Bi12SnO20 in I23, no. 197, S on the O site (3-fold site), substitution level 1/20 by HSE06 -> calculated widest band gap in the vicinity of the Fermi level 3.303 eV, calculated HOMO-LUMO gap 3.303 eV [observed: undoped Bi12SnO20 (I23): band gap 2.86 eV (powder, 295 K, diffuse reflectance)]
cubic Y2O3 in Ia-3, Si substituting for O, 1 in 24 by PBEsol -> calculated widest band gap in the vicinity of the Fermi level 1.887 eV, calculated HOMO-LUMO gap 1.454 eV [observed: undoped Y2O3 (Ia-3): band gap 5.5 eV]